DFT results

When SiO2 (α-quartz, P3121) is measured, the formation enthalpy is -3.145 eV/atom (single crystal, 298 K). WC gives orthorhombic tridymite (silica) in C222_1, no. 20 a ΔHf of -2.80 eV per atom.

DFT-PBEsol predicts that Ge2Sb2S5 in Cm has a ΔHf of -0.25 eV per atom.

DFT-PBE gives Fe2B2Si in Cmcm, no. 63 a ΔHf of -0.05 eV per atom.

DFT-PBEsol predicts that Sn4AlInN2 in P-6m2, no. 187 has a ΔHf of 0.24 eV per atom.

DFT-PBEsol gives Mn3Ni3Ge2 in R-3m, no. 166 a ΔHf of -0.15 eV per atom.

DFT (LDA) gives BaK2S2 in P-3m1 a ΔHf of -1.74 eV per atom.

PBE+D3 predicts that Hg4SSe3 in Cm, no. 8 (remark: doubtful: it includes the strain energy of another functional's geometry) has a ΔHf of -0.16 eV per atom.

LAK gives Cd6SSe5 in P3m1 (remark: doubtful: it includes the strain energy of another functional's geometry) a ΔHf of -0.84 eV per atom.

DFT-PBEsol gives RuV3O8 in Pmmm, no. 47 a ΔHf of -2.13 eV per atom.

AM05 predicts that HgZn3O4 in P3m1, no. 156 (remark: doubtful: it includes the strain energy of another functional's geometry) has a ΔHf of -1.09 eV per atom.

PET-OMat-S (machine-learned potential) predicts that MgZrAgTl in F-43m, no. 216 has a ΔHf of -0.04 eV per atom.

PET-MAD-S 1.6 (machine-learned potential) predicts that Sr2ZnN2 in I4/mmm, no. 139 has a ΔHf of -0.76 eV per atom.

DFT-PBE gives Cs2SiCl3I3 in R3m, no. 160 (remark: doubtful: it includes the strain energy of another functional's geometry) a ΔHf of -1.24 eV per atom.

rSCAN gives Pb2BiPS6 in C2/m, no. 12 (remark: doubtful: it includes the strain energy of another functional's geometry) a ΔHf of -0.20 eV per atom.

LAK predicts that Pb3Si7 in I-4m2, no. 119 (remark: doubtful: it includes the strain energy of another functional's geometry) has a ΔHf of 0.21 eV per atom.

PBE+D3(BJ) gives HgZnS2 in P3m1 a ΔHf of -0.49 eV per atom.

DFT (LDA) predicts that Sn3PbO4 in Cm, no. 8 (remark: doubtful: it includes the strain energy of another functional's geometry) has a ΔHf of -1.38 eV per atom.

vdW-DF-C09 predicts that Ti4W2AlSn in R-3m, no. 166 has a ΔHf of -0.24 eV per atom.

r2SCAN+rVV10 gives AuCu2Pt in F-43m, no. 216 (remark: doubtful: it includes the strain energy of another functional's geometry) a ΔHf of 0.02 eV per atom.

When CaHCl (P4/nmm) is measured, the formation enthalpy is -504.2 kJ/mol, or -1.742 eV per atom (at 298 K). PET-OMAD-S (machine-learned potential) gives CaHCl in P63/mmc a ΔHf of -1.52 eV per atom.

PET-OMat-S (machine-learned potential) predicts that HfPd2NiSi4 in Pm has a ΔHf of -0.41 eV per atom.

DFT-PBE gives PtAuPd2Zn4 in Pmmm a ΔHf of -0.51 eV per atom.

DFT-PBEsol predicts that ScInZr2N4 in Cmmm, no. 65 has a ΔHf of -1.38 eV per atom.

rev-vdW-DF2 gives Sb2IrCoO6 in P4mm a ΔHf of -0.90 eV per atom.

DFT-PBE predicts that Na2LiTe3 in Cmcm, no. 63 (remark: doubtful: it includes the strain energy of another functional's geometry) has a ΔHf of -0.70 eV per atom.

LAK gives Mg2Co3Pd3C2 in P-4m2 (remark: doubtful: it includes the strain energy of another functional's geometry) a ΔHf of 0.22 eV per atom.

MACE-MPA-0 (machine-learned potential) predicts that BaHfS3 (barium hafnium sulfide) in I4/mcm, no. 140 has a ΔHf of -1.84 eV per atom.

DFT (LDA) predicts that Ge2SnZrO6 in Fm-3m, no. 225 (remark: doubtful: it includes the strain energy of another functional's geometry) has a ΔHf of -1.88 eV per atom.

DFT-PBEsol gives Fe2OSe in R-3m, no. 166 (remark: not the ground state) a ΔHf of -0.35 eV per atom.

DFT-PBEsol predicts that TiGaO3 in R3c, no. 161 has a ΔHf of -2.35 eV per atom.

DFT (r2SCAN) gives Pb2SnZrO6 in P4/mmm, no. 123 a ΔHf of -2.16 eV per atom.

Measurements on LaAl2 (Fd-3m) find a formation enthalpy of -36 kcal/mol (298 K). vdW-DF-cx gives cubic Laves phase lanthanum dialuminide in Fd-3m, no. 227 a ΔHf of -0.50 eV per atom.